crystal; space group; system; functional; remark; result; expt.
LiZn2InSe4; #121; -; PET-OMAD-S (machine-learned potential); -; atomic volume 24 Å³/atom; -
PbTiO3; #38; -; PBE; -; "average high-frequency dielectric constant 7.363; long-wavelength refractive index n∞ averaged over polarisation directions 2.713"; "PbTiO3 (P4mm): electronic permittivity = 7 (300 K); PbTiO3 (tetragonal, P4mm): refractive index = 2.75 (at 589 nm)"
SnGe3Si2N8; #6; uniaxially strained by +1.6% along [100]; PBEsol; doubtful; direction-averaged hole mass mh (harmonic mean) 1.682 m₀; -
K2Sn2AsSb; #156; uniaxial ε_[1-100] = +2%, ε⊥ = 0; LDA; doubtful: the gap is so narrow that the bands may be inverted; electron effective mass m* 0.24 m₀; -
TiGeC2; #186; -; LDA; -; "lattice parameter a 3.232 Å; lattice parameter c 10.76 Å; volumetric mass density 4.929 g/cm³; mean nearest-neighbour (NN) spacing 1.982 Å; minimum first-shell coordination distance d_min of C 1.969 Å; maximum distance from C to its first-shell neighbors 2.043 Å"; -
CuAu-ordered GaAs0.5Sb0.5; -; (001) plane strained biaxially by +3%, remaining dimensions unchanged; PET-OMat-S (machine-learned potential); -; "strain energy per atom 16.18 meV atom⁻¹; ⟨σ∥⟩ (tension positive) 2.988 GPa"; -
HfWTi2O8; Cm; +3% uniaxial strain along [010]; PBE; -; DOS near EF (about ±0.4 eV) 0.326 states/eV per atom; -
Ti2VS4Se2; #156; (0001) in-plane biaxial strain of -2%; PBE+D3(BJ); -; lattice strain Δd/d0 of the (0001) planes 1.681 %; -
Ti2Pt2AlP; #160; -; PBE; -; atomic volume 17 Å³/atom; -
ordered Ta0.5Nb0.5O2; #65; -; SevenNet-l3i5 (machine-learned potential); -; K0 221 GPa; -
MgS; F-43m; -; PBE; -; ΔEf -1.4 eV per atom; MgS (Fm-3m): formation enthalpy = -346 kJ/mol (298.15 K)
Ga6PAs5; #156; cell parameters taken from Al6PAs5; PBEsol; -; electron effective mass m* 0.03 m₀; -
CoB; Pnma; at 5 GPa; r2SCAN; -; "maximum distance from B to its first-shell neighbors 2.117 Å; volume change -1.465 %"; -
ZnF2; #225; -; PBE; -; calculated band gap Eg 3.2 eV; ZnF2 (P42/mnm): band gap = 7.0 eV
Zn8S5Se3; P3m1; -1% uniaxial strain along [1-100]; PBEsol; -; "direction-averaged hole mass mh (harmonic mean) 0.395 m₀; strain energy per atom 0.616 meV atom⁻¹; σ (uniaxial, tension positive) -0.835 GPa"; -
AlB2N2P; #8; uniaxially strained by -1.5% along [001]; PET-MAD-S 1.6+D3(BJ) (machine-learned potential); -; atomic volume 13 Å³/atom; -
SbBN2; #38; -; rev-vdW-DF2; -; direction-averaged hole mass mh (harmonic mean) 1.611 m₀; -
CdMgSTe; R3m; +1% biaxial strain in the (10-10) plane; PBE; -; lattice strain Δd/d0 of the (10-10) planes -0.916 %; -
GeBi2Te4; #119; -; PBEsol; -; "lattice parameter a 6.126 Å; lattice parameter c 12.03 Å; volumetric mass density 7.362 g/cm³; mean nearest-neighbour (NN) spacing 2.997 Å"; GeBi2Te4 (trigonal, R-3m): density = 7.512 g/cm³ (X-ray density)
double perovskite Ba2FeMoO6; -; uniaxially strained by +1.5% along [111]; LDA+U; -; net magnetic moment μ 0.4 μ_B/atom; unstrained Ba2FeMoO6 (Fm-3m): saturation moment per atom = 0.36 μB (powder, SQUID magnetometry)
Ag5CuSn2; #25; (010) in-plane biaxial strain of -2%; vdW-DF-cx; -; "DOS near EF (about ±0.2 eV) 0.269 states/eV per atom; ⟨σ∥⟩ (tension positive) -2.580 GPa"; -
HfPt2Se6; P-3m1; -; PBE; doubtful: it includes the strain energy of another functional's geometry; ΔEf -0.7 eV per atom; -
Mg4SnSiO8; #12; -; rigid-ion Morse (force field); -; atomic volume 11 Å³/atom; -
AuAg3; Pmmn; +1.2% uniaxial strain along [010]; EAM (force field); -; "strain energy per atom 0.992 meV atom⁻¹; σ (uniaxial, tension positive) 1.554 GPa"; -